DFT results

| compound | symmetry | case | theory | remark | result | experiment |
|---|---|---|---|---|---|---|
| InNi$_{2}$Sb | P$\bar{6}$m2 | - | SevenNet-0 (machine-learned potential) | - | B$_{0}$ 111 GPa | - |
| palladium (Pd) | - | - | revTPSS | - | stiffness matrix element C44 83.32 GPa; Hill-averaged Poisson ratio 0.378; polycrystalline longitudinal sound velocity 4.816 km s⁻¹; polycrystalline transverse sound velocity 2.131 km s⁻¹; Debye temperature Θ$_{D}$ from the average sound velocity 293.0 K | C44 = 71.7 GPa (single crystal, 300 K, adiabatic), Poisson's ratio = 0.39 (fcc, 298 K, annealed), longitudinal speed of sound = 4540 m/s (fcc, 293 K), transverse speed of sound = 2.005 km/s (cubic, 0 K), Debye temperature = 275 K (from elastic constants, elastic constants extrapolated to 0 K) |
| zirconium germanate (ZrGeO$_{4}$) | Pmmn | - | r²SCAN | - | V/N 10.7 Å³/atom | ZrGeO4 (I41/a): volume = 10.41 Å³/atom (diffraction) |
| CdZnW$_{2}$O$_{8}$ | P2 | - | MACE-MPA-0 (machine-learned potential) | - | V/N 12.5 Å³/atom | - |
| Al$_{4}$PAs$_{3}$ | P3m1 | - | GGA-PBE | - | calculated electronic band gap 1.65 eV | - |
| La$_{2}$RuInO$_{6}$ | Fm$\bar{3}$m | - | DFT-LDA | - | DOS within ~0.2 eV of E$_{F}$ 0.462 states/eV per atom; maximum site-projected spin moment 0.449 μ_B | - |
| Al7PAs5Sb | R3m | - | TPSS | - | electron effective mass 0.33 mₑ | - |
| Rb$_{2}$ZnPtCl$_{6}$ | P$\bar{3}$m1 | - | r²SCAN | - | volumetric mass density 4.144 g cm⁻³; mean distance to the closest neighbouring atom 2.686 Å; lattice constant a 6.991 Å; lattice constant c 6.098 Å; mean distance between the platinum site and the 6 closest atoms 2.527 Å | - |
| YCo4B | P6/mmm | - | optB88-vdW | doubtful: it includes the strain energy of another functional's geometry | E$_{form}$ -0.33 eV/atom | - |
| Li$_{3}$In | Fm$\bar{3}$m | ε_[110] = -3%, uniaxial | SevenNet-0 (machine-learned potential) | - | strain energy E$_{s}$ -1.055 meV/atom; uniaxial tensile stress (negative in compression) 0.580 GPa | - |
| cubic perovskite cesium calcium fluoride | Pm$\bar{3}$m | +3% (001) biaxial strain | DFT-LDA | - | electron effective mass 0.45 mₑ | - |
| HfZrGe$_{2}$O$_{8}$ | I$\bar{4}$ | -3% (001) biaxial strain | GGA-PBE | - | lattice constant a 4.752 Å; lattice constant c 10.95 Å; volumetric mass density 7.292 g cm⁻³; mean distance to the closest neighbouring atom 1.825 Å; min. Zr–1NN distance 2.099 Å; longest center-to-vertex distance in the Zr coordination polyhedron 2.313 Å | - |
| AuMn$_{2}$TiO$_{4}$ | Pmmm | - | DFT-LDA | - | E$_{form}$ -1.49 eV/atom | - |
| SnSrTi$_{2}$O$_{6}$ | P4/mmm | - | SevenNet-0+D3(BJ) (machine-learned potential) | - | V/N 12.1 Å³/atom | - |
| Hf$_{3}$Se$_{2}$S$_{4}$ | P$\bar{1}$ | - | GLLB-SC | - | calculated electronic band gap 1.75 eV | - |
| palmierite-type strontium orthovanadate | - | ε_[0001] = +1.2%, uniaxial | HSE | - | calculated direct gap E$_{g}$,dir 5.415 eV | unstrained Sr3V2O8 (R-3m): optical gap = 3.75 eV (powder, diffuse reflectance edge) |